formula & space group & theory & remark & volume [Å³/atom] & observed \\
\hline
AuCuIn & Cmcm & SevenNet-l3i5 (machine-learned potential) & - & 17.5 & - \\
Al$_2$GaP$_2$As & #156 & CHGNet 0.3.0+D3(BJ) (machine-learned potential) & - & 20.9 & - \\
BaPb$_3$ & #166 & PET-OMAD-S (machine-learned potential) & - & 32.7 & - \\
LiMnS$_2$ & #166 & DFT (PBE) & not the ground state & 16.3 & - \\
Re$_3$Ir & #139 & DFT (PBEsol) & - & 14.4 & - \\
ordered Mg$_{0.5}$Cd$_{0.5}$HfRe$_2$Fe$_2$ & #1 & MACE-MPA-0 (machine-learned potential) & - & 15.6 & - \\
ordered TlSe$_{0.25}$S$_{0.75}$ & #42 & rev-vdW-DF2 & - & 27.4 & - \\
Sc3Al2N5 & I4/mmm & r2SCAN meta-GGA & - & 10.4 & - \\
Cs$_3$RbAu$_7$Sn$_2$ & #160 & DFT (PBEsol) & - & 30.4 & - \\
TiSSe & #156 & PBE+D3(BJ) & - & 19.3 & - \\
MoReS$_2$Se$_2$ & #8 & PBE+D3(BJ) & - & 18.3 & - \\
ordered In$_{0.75}$Ga$_{0.25}$As & #215 & PET-OMat-S (machine-learned potential) & - & 28.1 & - \\
CoCuAl$_2$ & #123 & DFT (PBEsol) & - & 12.0 & - \\
VCo$_2$NiSi$_2$ & #31 & DFT (PBE) & - & 11.8 & - \\
Cs2Rb2Au7Sn2 & R3m & PET-OMat-S (machine-learned potential) & - & 32.4 & - \\
rock-salt aluminum nitride & - & DFT (PBE) & - & 8.5 & AlN (P63mc): volume = 10.43 Å³/atom (diffraction) \\
silicon carbide & #166 & Tersoff (force field) & - & 10.7 & SiC (27-layer polytype, R3m): volume = 10.34 Å³/atom (diffraction) \\
tin dioxide & #154 & DFT (PBE) & - & 18.5 & SnO2 (P42/mnm): volume = 11.91 Å³/atom (diffraction) \\
Al6P4SbAs & Cm & DFT (PBEsol) & - & 22.1 & - \\
PtPdNi$_2$Si$_3$Ge & #6 & DFT (PBEsol) & - & 13.6 & - \\
cubic strontium fluoride & #225 & DFT (PBE) & - & 16.8 & volume = 16.26 Å³/atom (diffraction) \\
gold & #225 & r2SCAN meta-GGA & - & 17.5 & volume = 16.96 Å³/atom (diffraction) \\
HfGe$_3$Si$_2$N$_8$ & #6 & PET-OMat-S+D3(BJ) (machine-learned potential) & - & 12.5 & - \\
BaRhAgAs$_2$ & #119 & PET-MAD-S 1.6 (machine-learned potential) & - & 22.6 & - \\
GaAl$_2$P$_3$ & #156 & PET-OMat-S (machine-learned potential) & - & 20.9 & - \\
SrCaTiSnO$_6$ & #47 & rigid-ion Morse (force field) & - & 12.5 & - \\
TiMoN$_2$ & #187 & DFT (PBEsol) & - & 9.7 & - \\
InGa2As3 & I-4m2 & PET-MAD-S 1.6 (machine-learned potential) & - & 24.6 & - \\
CsRbSr2Cl6 & Amm2 & PBE+D3(BJ) & - & 33.0 & - \\
alpha-cristobalite silica & #92 & DFT (PBE) & - & 15.3 & volume = 14.27 Å³/atom (296 K, diffraction) \\
zinc antimonate & #136 & DFT (PBEsol) & - & 11.5 & volume = 11.19 Å³/atom (diffraction) \\
Y2Lu2S3O3 & C2 & r2SCAN meta-GGA & - & 19.9 & - \\